Simulation summary

Rb2PbSb4Te8 (P2/m)
functional: r²SCAN, of the electrons alone
birefringence Δn: 1.512
refractive index: 3.989

cubic ZnBe2Ru (Fm-3m)
functional: a learned potential, harmonic, on a structure that the potential relaxed and DFT didn't
minimum optical mode frequency at Γ from a machine-learning force field (MLFF, imaginary modes negative): 195 cm⁻¹
MLIP highest zone-center phonon frequency without the non-analytical correction: 443 cm⁻¹
lowest phonon frequency at cell-doubling wavevectors from a machine-learning potential (negative if imaginary): 76 cm⁻¹
frequency of the most unstable phonon mode with a machine-learned interatomic potential (negative, or 0 if all modes are stable): 0 cm⁻¹
MLIP maximum phonon frequency: 474 cm⁻¹
MLIP-predicted mean phonon wavenumber: 288 cm⁻¹

trigonal ScLiTe2 (P-3m1)
functional: r2SCAN
optical dielectric constant: 9.71

B2 MgY (Pm-3m)
functional: r2SCAN
mass density: 3.39 g cm⁻³
signed distance to the hull of all other phases (positive above): -25 meV/atom
cohesive energy (E_coh): 3.03 eV per atom
electronic DOS g(E_F): 1.20 per eV per atom

monoclinic TaCa2N3 (C2/m)
functional: r2SCAN
mean atomic volume: 12.8 A^3/atom

monoclinic BeN3Cl (C2/m)
functional: r²SCAN+rVV10
remark: without LO-TO splitting
maximum zone-center phonon frequency (no LO-TO splitting): 2377 cm⁻¹

FeSi-type GaPt, compare: structure
functional: PBEsol
PBEsol equilibrium volume: 14.73 A^3/atom
formation energy calculated with the PBEsol functional: -0.664 eV per atom
expt.: formation enthalpy = -114.6 kJ/mol, or -0.5939 eV/atom (298 K, direct synthesis calorimetry)

rhombohedral Li2WO6Te (R3)
functional: r2SCAN
electronic dielectric permittivity ε_el (r2SCAN meta-GGA): 4.10

tetragonal Ga2Cu2Ca (I4/mmm)
functional: r2SCAN
magnetic moment: 0.00 Bohr magnetons per atom

rock-salt SnP
functional: r2SCAN
computed VBM–CBM gap: 0.00 eV

monoclinic NaC2O2 (P21/c)
functional: r²SCAN+rVV10
computed direct gap E_g^dir: 2.86 eV

AlB2-type ThSi2
functional: r2SCAN
solar absorptivity of a planar surface: 31 %
plasmonic figure of merit −ε′/ε″ at 633 nm: 0.84
reflectance at 633 nm: 66 %
reflectance difference between polarizations at 633 nm: 37 points
median-to-maximum ratio of the plasma frequencies along the three principal axes: 1

orthorhombic SnCa2O4 (Pbam)
functional: HSE06
computed direct gap E_g^dir: 4.62 eV
expt.: band gap = 5.05 eV

Rb6(TeO3)TeF2 (Cm)
functional: an independent-particle absorption spectrum (r²SCAN, shifted to HSE06's gap)
Δn at 589 nm: 0.058
589 nm refractive index: 1.85
computed absorption onset relative to the band gap: 0.23 eV

monoclinic Mo2SbS2 (P21/m)
functional: r²SCAN+rVV10
ω_p (maximum over directions): 4.00 eV
ħω_p,max − ħω_p,min: 2.70 eV

trigonal HfCs2F6 (P-3m1)
functional: r²SCAN+rVV10
computed VBM–CBM gap: 8.25 eV